- MgCr2O4 [Fd-3m]: r2SCAN meta-GGA lattice parameter a 8.332 Å; vs lab value: a = 8.333 Å (picrochromite, spinel, 299 K, X-ray diffraction)
- La<sub>2</sub>O<sub>2</sub>(SO<sub>4</sub>) (lanthanum oxysulfate) [C2/c, #15]: vdW-DF-cx lattice parameter a 14.322 Å, cell parameter along the b axis 4.266 Å, cell parameter along the c axis 8.342 Å, β 107.05 deg; vs lab value: a = 14.362, b = 4.288, c = 8.391 Å (single crystal, single-crystal diffraction, on the paper's own axes)
- RbCu<sub>2</sub>VS<sub>4</sub> [Ama2, #40]: revPBE+D3 lattice parameter a 7.178 Å, cell parameter along the b axis 17.913 Å, cell parameter along the c axis 5.331 Å; vs lab value: a = 7.382, b = 18.187, c = 5.413 Å (293 K, diffraction, on the paper's own axes)
- Pd<sub>3</sub>Si [Pnma, #62]: MS2 lattice parameter a 5.757 Å, cell parameter along the b axis 7.543 Å, cell parameter along the c axis 5.242 Å; vs lab value: a = 5.735, b = 7.555, c = 5.26 Å (diffraction, on the paper's own axes)
- tetragonal diiron boride: LAK lattice parameter a 5.206 Å, cell parameter along the c axis 4.265 Å; vs lab value: a = 5.109, c = 4.248 Å (CuAl2 type)
- hcp gadolinium [P6<sub>3</sub>/mmc, #194]: r2SCAN+D3 lattice parameter a 3.608 Å, cell parameter along the c axis 5.851 Å; vs lab value: a = 3.636, c = 5.783 Å
- hexagonal close-packed magnesium: optB86b-vdW lattice parameter a 3.174 Å, cell parameter along the c axis 5.212 Å; vs lab value: a = 3.21, c = 5.21 Å (cph)
- alunite (KAl<sub>3</sub>(SO<sub>4</sub>)<sub>2</sub>(OH)<sub>6</sub>): MS2 lattice parameter a 6.990 Å, cell parameter along the c axis 17.381 Å; vs lab value: a = 6.97 Å (alunite)
- polydymite (trinickel tetrasulfide): rev-vdW-DF2 lattice parameter a 9.409 Å; vs lab value: a = 9.471 Å
- Sr2CuO2Cl2 [I4/mmm]: revPBE+D3 lattice parameter a 3.966 Å, cell parameter along the c axis 15.565 Å; vs lab value: a = 3.97 Å
- TmNi2B2C [I4/mmm]: revPBE+D3 lattice parameter a 3.453 Å, cell parameter along the c axis 10.401 Å; vs lab value: a = 3.49, c = 10.628 Å (5 K, 11B-enriched, neutron powder diffraction)
- delta-NbNi<sub>3</sub>: PBE+D3 lattice parameter a 4.205 Å, cell parameter along the b axis 5.060 Å, cell parameter along the c axis 4.504 Å; vs lab value: a = 4.25, b = 5.11, c = 4.54 Å (diffraction, on the paper's own axes)
- CsCl-type cesium bromide [Pm-3m, #221]: revPBE lattice parameter a 4.538 Å; vs lab value: a = 4.296 Å (CsCl type)
- pyrite-type platinum diantimonide [Pa-3, #205]: HSE06+D3 lattice parameter a 6.370 Å; vs lab value: a = 6.44 Å
- Ta<sub>5</sub>Ge<sub>3</sub> [I4/mcm, #140]: vdW-DF-cx lattice parameter a 6.607 Å, cell parameter along the c axis 11.973 Å; vs lab value: a = 6.6, c = 12.01 Å (α, tetragonal)
- BaHgS<sub>2</sub> [Pmc2<sub>1</sub>, #26]: GGA-PBEsol lattice parameter a 4.195 Å, cell parameter along the b axis 14.224 Å, cell parameter along the c axis 7.268 Å; vs lab value: a = 4.217, b = 14.409, c = 7.335 Å (296 K, diffraction, on the paper's own axes)
- Rb3Ta2AsS11 [Cc]: DFT-LDA lattice parameter a 14.158 Å, cell parameter along the b axis 12.499 Å, cell parameter along the c axis 9.316 Å, β 99.39 deg
- Bi<sub>3</sub>(TeO<sub>6</sub>)(BO<sub>3</sub>) [P6<sub>3</sub>, #173]: HSE06+D3 lattice parameter a 8.706 Å, cell parameter along the c axis 5.804 Å; vs lab value: a = 8.751, c = 5.898 Å (293 K, diffraction)
- chalcopyrite cadmium germanium arsenide: SCAN lattice parameter a 5.966 Å, cell parameter along the c axis 11.304 Å; vs lab value: a = 5.943, c = 11.216 Å (298 K, X-ray diffraction)
- Li2SO4·H2O [P21]: rVV10 lattice parameter a 5.451 Å, cell parameter along the b axis 4.820 Å, cell parameter along the c axis 8.151 Å, β 107.04 deg; vs lab value: a = 5.448, b = 4.834, c = 8.141 Å (single crystal, 90 K, single-crystal X-ray diffraction, on the paper's own axes)
- alpha-FeP4 [P21/c]: optB86b-vdW lattice parameter a 4.615 Å, cell parameter along the b axis 13.671 Å, cell parameter along the c axis 7.001 Å, β 101.55 deg
- strontianite (SrCO3) [Pnma]: r2SCAN+D4 lattice parameter a 5.959 Å, cell parameter along the b axis 5.105 Å, cell parameter along the c axis 8.405 Å; vs lab value: a = 6.023 Å (powder X-ray diffraction, on the paper's own axes)
- Mn5Si3-type Zr<sub>5</sub>Si<sub>3</sub>: GGA-PBEsol lattice parameter a 7.936 Å, cell parameter along the c axis 5.511 Å; vs lab value: a = 7.87, c = 5.547 Å (impurity-stabilised (C, N, B or O))
- iridarsenite (iridium diarsenide) [P2<sub>1</sub>/c, #14]: GGA-PBE lattice parameter a 6.137 Å, cell parameter along the b axis 6.145 Å, cell parameter along the c axis 6.240 Å, β 112.99 deg; vs lab value: a = 6.055, b = 6.072, c = 6.159 Å (powder, on the paper's own axes)